Simulation summary

α-CsSnI3 (#221) (uniaxial strain ∥ [111]: +2.4%) was studied in PBE+D3+SOC (remark: doubtful: the gap is so narrow that the bands may be crossed or inverted), where its theoretical E_gap equals 0.0 eV.

Sn2CGe (P3m1) was studied in DFT-LDA, where its mean density of states in a window of roughly ±0.2 eV centred on E_F equals 0.246 states/eV per atom.

Within GFN1-xTB (tight binding), Si4GeSn3 (P2) (+1% uniaxial strain along [010]) is found to have a V/N of 25 Å³/atom.

trigonal ZrSiCSn (#156) was studied in GGA-PBEsol, where its mean density of states in a window of roughly ±0.4 eV centred on E_F equals 0.592 states/eV per atom.

Within BLYP, monoclinic vanadium niobium tantalum oxide VNb2TaO8 (#10) (uniaxial strain ∥ [100]: +1%) (remark: doubtful) is found to have a mean density of states in a window of roughly ±0.4 eV centred on E_F of 0.444 states/eV per atom, a spin polarization around the Fermi energy of 34.09 % and a largest atomic spin magnetic moment of 1.737 μB.

Within LDA+U, CoCdCr4O8 (F-43m) (on the lattice of CoZnCr4O8) is found to have a net magnetization of 1.1 μB/atom.

Within HSE06 hybrid DFT, a sheet of PbSnO2 (+1% uniaxial strain in its plane, at right angles to a shortest lattice vector) is found to have a theoretical E_gap of 3.3 eV.

Within MACE-MPA-0 (machine-learned potential), rhombohedral mercury platinum oxide HgPtO2 (#166) is found to have a V/N of 16 Å³/atom.

tetragonal Mn-Fe compound MnFe3 (#123) was studied in GGA-PBEsol, where its bare c-axis plasma frequency ω_p,c equals 5.075 eV, its mean ρ_0 × λ over crystal directions equals 7.207 10⁻¹⁶ Ω m², its in-plane ρ_0 × λ (⊥ c) equals 6.983 10⁻¹⁶ Ω m² and its ρλ product along [001] equals 7.701 10⁻¹⁶ Ω m².

Within PET-OMAD-S (machine-learned potential), Sn5Si3 (P3m1) is found to have a V/N of 29 Å³/atom.

rhombohedral gallium aluminum oxide GaAlO3 (#155) was studied in GGA-PBEsol, where its V/N equals 9 Å³/atom.

tetragonal calcium zirconium ruthenium oxide Ca2ZrRuO6 (#123) was studied in SevenNet-0 (machine-learned potential) (remark: without LO-TO splitting), where its top zone-centre optical mode equals 741 cm-1.

hexagonal hafnium molybdenum nitride HfMoN2 (#187) was studied in GGA-PBEsol (remark: doubtful), where its ⟨v_F⟩ equals 2.894 10⁵ m/s.

Within HSE03, tetragonal scandium tantalum oxide ScTaO4 (#115) (external pressure of 10 GPa) is found to have a theoretical E_gap of 3.8 eV.

MoB2 (P63/mmc) was studied in r2SCAN meta-GGA, where its a-axis lattice constant equals 3.015 Å, its cell length c equals 13.94 Å, its crystallographic density D_x equals 7.117 g/cm3 and its mean distance to the closest neighbouring atom equals 1.936 Å. In experiments on MoB2 (hexagonal, P6/mmm), the density is 7.8 g/cm³.

tetragonal scandium indium nitride ScInN2 (#123) (uniaxial strain ∥ [110]: +1%) was studied in r²SCAN0, where its theoretical E_gap equals 2.5 eV.

Within SevenNet-l3i5 (machine-learned potential), zincblende CdS (#216) (+2% strain along [111], no Poisson relaxation) (remark: without LO-TO splitting) is found to have a top zone-centre optical mode of 208 cm-1. Experiment gives CdS (F-43m) a highest zone-centre phonon of 246 cm⁻¹ (film, 4.1 nm, 100 K, in situ resonant Raman).

hexagonal HfSiC2 (#186) was studied in PET-MAD-S 1.6 (machine-learned potential), where its ΔH_f equals -0.1 eV/atom.

Within HSE06@PBE, Ag2TaNbO6 (R3) (+2.4% biaxial strain in the (0001) plane) is found to have a theoretical E_g (direct) of 3.787 eV.

Within GGA-PBEsol, orthorhombic CoNiGeSi (#25) (uniaxial strain ∥ [100]: -2.25%) is found to have a net magnetization of 0.1 μB/atom.

β-tridymite SiO2 (P63/mmc) (+2% biaxial strain in the (0001) plane, other dimensions held) was studied in GGA-PBEsol, where its strain-induced change in total energy equals 13.89 meV per atom and its mean in-plane stress σ_∥ (positive = tensile) equals 6.568 GPa.

Within r2SCAN meta-GGA, trigonal potassium indium bromide KInBr2 (#164) is found to have a theoretical E_g (direct) of 3.096 eV.

Within PW91, hexagonal Ta-W-Al compound TaWAl (#187) is found to have a V/N of 17 Å³/atom.

tetragonal barium tin titanium oxide BaSnTi2O6 (#107) was studied in optB86b-vdW (remark: doubtful), where its m_e* equals 1.08 m₀.

Within GGA-PBE, hexagonal Nb-Mn-Fe compound NbMnFe4 (#187) ((0001)-plane biaxial strain: +1%) is found to have a mean density of states in a window of roughly ±0.4 eV centred on E_F of 1.023 states/eV per atom, a spin polarization around the Fermi energy of 2.55 %, a largest atomic spin magnetic moment of 3.333 μB, a strain-induced change in total energy of 2.439 meV per atom and a mean in-plane stress σ_∥ (positive = tensile) of 3.224 GPa.

Within GGA-PBE, trigonal titanium platinum selenide Ti2Pt3Se10 (#164) (remark: doubtful) is found to have a mean density of states in a window of roughly ±0.4 eV centred on E_F of 0.297 states/eV per atom.

monoclinic TiPtS2Se2 (#6) was studied in SevenNet-l3i5+D3(BJ) (machine-learned potential) (remark: without LO-TO splitting), where its top zone-centre optical mode equals 315 cm-1.

LaAlO3 (R3m) was studied in r2SCAN meta-GGA, where its crystallographic density D_x equals 5.247 g/cm3, its mean distance to the closest neighbouring atom equals 1.963 Å, its a-axis lattice constant equals 3.667 Å, its cell length c equals 17.44 Å and its average La-site bond length (6 nearest neighbors) equals 2.398 Å. Experiment gives LaAlO3 (rhombohedral perovskite, R-3c) a density of 6.51 g/cm³.

Within PET-OMat-S (machine-learned potential), InGaAlSb3 (Imm2) (+2% biaxial strain in the (100) plane, other dimensions held) is found to have a lowest zone-center optical phonon frequency (negative if imaginary) of 45.18 cm-1.

Within GGA-PBE, orthorhombic silver aluminum vanadium oxide Ag4AlVO6 (#22) (uniaxial strain ∥ [010]: +2%) is found to have a longest V–neighbour distance in the first coordination sphere of 2.021 Å and an average Poisson strain of -0.509 %.

PdSi (Pmmn) (at 1.5 GPa) was studied in GGA-PBE, where its mean density of states in a window of roughly ±0.2 eV centred on E_F equals 0.244 states/eV per atom and its ⟨v_F⟩ equals 7.341 10⁵ m/s.

cubic SrTiO3 (#221) (+1% equibiaxial strain in (001), other strain components zero) was studied in GGA-PBEsol, where its theoretical E_g (direct) equals 2.092 eV. When unstrained SrTiO3 (cubic perovskite, Pm-3m) is measured, the smallest direct gap is 3.75 eV (Γ-Γ).